Computed values

Within DFT (PBEsol), Ti2Cu3 (I4/mmm) is found to have a magnetization M of 0.16 μ_B/atom.
Within HSE06 hybrid DFT, dreyerite (BVO) is found to have a theoretical band gap of 3.86 eV.
Within MACE-MPA-0 (machine-learned potential), ScInO3 (R3c) is found to have a G_H of 71.38 GPa, a polycrystalline Young's modulus (Hill) of 186.7 GPa, a stiffness matrix element C11 of 274.4 GPa, a stiffness matrix element C12 of 134.2 GPa, a stiffness matrix element C13 of 103.9 GPa and a stiffness matrix element C33 of 234.2 GPa.
Within r2SCAN meta-GGA, MoWCo8Pt2 (P-4m2) (1 + 1 superlattice) (remark: doubtful) is found to have a mean atomic volume of 12.2 Å³/atom.
orthorhombic VAu2 (Immm) was studied in SevenNet-l3i5 (machine-learned potential) (remark: doubtful: it relaxed to a cell whose proportions differ from the given one's by over 8%), where its mean atomic volume equals 16.9 Å³/atom. In the lab, VAu2 (Cmcm) shows a volume of 15.93 Å³/atom (diffraction).
orthorhombic Y4PdPtAl2 (Pmm2) (2 + 2 superlattice) was studied in PET-OMat-S (machine-learned potential), where its ΔE_f equals -0.74 eV per atom.
Within r2SCAN meta-GGA, trigonal NaScS2 (P3m1) is found to have an energy at which optical absorption first reaches 10 per micrometre of 2.931 eV, a reflectivity R(λ = 589 nm) of 21.23 %, a refractive index at 589 nm of 2.709, an extinction coefficient κ (λ = 589 nm) of 0.000, a refractive index at 193 nm of 1.633 and an extinction coefficient κ (λ = 193 nm) of 1.719.
tetragonal Mn2AlIn (P4/mmm) was studied in DFT (PBEsol), where its mean atomic volume equals 14.6 Å³/atom.
Within PET-OMat-S (machine-learned potential), tetragonal HfTiCo2Pd2In2 (P4/nmm) (2 + 2 superlattice) is found to have a B_0 of 142 GPa.
tetragonal YGaSiGe (P4/mmm) (1 + 1 superlattice) was studied in TM (remark: doubtful: it includes the strain energy of another functional's geometry), where its ΔE_f equals -0.50 eV per atom.
Within DFT-LDA, monoclinic Ga4P2SbAs (Cm) (1 + 1 superlattice) is found to have a mean atomic volume of 22.4 Å³/atom.
hexagonal LaCmBr6 (P-6) was studied in HSE06 hybrid DFT, where its theoretical band gap equals 4.41 eV.
IrPb2 (Fm-3m) was studied in r2SCAN meta-GGA, where its mean atomic volume equals 24.4 Å³/atom.
Within r2SCAN meta-GGA, CoAgCu4 (Amm2) (1 + 1 superlattice) (remark: doubtful: it includes the strain energy of another functional's geometry) is found to have a ΔE_f of 0.19 eV per atom.
trigonal Cd2Hg2SeTe3 (P3m1) (2 + 2 superlattice) was studied in AK13, where its direction-averaged hole mass m_h (harmonic mean) equals 0.204 m_e.
tetragonal Ti3MoCu2 (P4/mmm) was studied in PET-OMat-S (machine-learned potential), where its G_H equals 38.42 GPa, its polycrystalline Young's modulus (Hill) equals 105.1 GPa, its stiffness matrix element C11 equals 182.6 GPa, its stiffness matrix element C12 equals 122.5 GPa, its stiffness matrix element C13 equals 107.2 GPa and its stiffness matrix element C33 equals 159.0 GPa.
Within HSE06 hybrid DFT, monoclinic Ca2Mg4Se3S3 (P2/c) (2 + 2 superlattice) is found to have a ΔE_f of -1.71 eV per atom.
Within r2SCAN meta-GGA, tetragonal Zr2FeZn (P4/mmm) is found to have an a-axis length of 3.279 Å, a unit cell dimension c of 6.545 Å, a mass density of 7.163 g/cm³, a mean NN distance of 2.812 Å and an average distance from Fe to its 8 nearest neighbors of 2.784 Å.
tetragonal RhIn2 (P4/mmm) was studied in vdW-DF-cx, where its D(E) averaged from about 0.4 eV below to about 0.4 eV above E_F equals 0.505 states/eV per atom.
Within TM, orthorhombic Hf2I5Br (Amm2) (remark: doubtful: it includes the strain energy of another functional's geometry) is found to have a ΔE_f of -1.20 eV per atom.
Within DFT (PBEsol), trigonal HfZrNi2Au2Al2 (P3m1) (1 + 1 superlattice) is found to have a D(E) averaged from about 0.4 eV below to about 0.4 eV above E_F of 0.470 states/eV per atom.
Within DFT (PBEsol), zeta-Nb4C3 is found to have a mean atomic volume of 12.2 Å³/atom.
trigonal Zr3Ti3CN2 (P31m) (1 + 1 superlattice) was studied in HSE06 hybrid DFT, where its D(E) averaged from about 0.4 eV below to about 0.4 eV above E_F equals 0.463 states/eV per atom, its spin polarisation of the electronic states near the Fermi level equals 3.73 % and its maximum local spin moment equals 0.230 μ_B.
CsRbCaMgSb2 (Pmm2) (1 + 1 superlattice) was studied in HSE06 hybrid DFT, where its CBM effective mass equals 0.18 m_e.
rhombohedral PtAu3 (R-3m) was studied in OFR2 (remark: doubtful: it includes the strain energy of another functional's geometry), where its ΔE_f equals 0.01 eV per atom.
In4HgSeTeS (P2/m) (1 + 1 superlattice) was studied in PET-MAD-S 1.6 (machine-learned potential), where its B_0 equals 46 GPa.
Within r2SCAN meta-GGA, tetragonal TiNbMoRu4Ag (P4mm) (2 + 2 superlattice) is found to have a D(E) averaged from about 0.4 eV below to about 0.4 eV above E_F of 0.482 states/eV per atom.
Within PBEsol+SOC, hexagonal PuSn2 (P6/mmm) is found to have a magnetization M of 1.79 μ_B/atom.
In2SeS (P4/mmm) (1 + 1 superlattice) was studied in SG4, where its mean atomic volume equals 23.0 Å³/atom.
Within r2SCAN meta-GGA, tetragonal Sc2Ag2Cu2InGa (P-4m2) (1 + 1 superlattice) is found to have a mass density of 7.592 g/cm³, a mean NN distance of 2.773 Å, an a-axis length of 4.554 Å, a unit cell dimension c of 6.510 Å, an average distance from In to its 8 nearest neighbors of 2.851 Å and an average distance from Ga to its 8 nearest neighbors of 2.749 Å.
Within DFT (PBEsol), orthorhombic Ni4Si (Cmmm) is found to have a mean atomic volume of 11.4 Å³/atom.
Within MACE-MPA-0 (machine-learned potential), orthorhombic TiNbFe3Pt3 (Pmmm) (2 + 2 superlattice) is found to have a G_H of 95.30 GPa, a polycrystalline Young's modulus (Hill) of 248.1 GPa, a Poisson's ratio from the Hill-averaged bulk and shear moduli of 0.301, a speed of sound (longitudinal, polycrystalline) of 5.059 km s⁻¹, a S-wave velocity of the polycrystalline material of 2.697 km s⁻¹ and a θ_D^el of 370.8 K.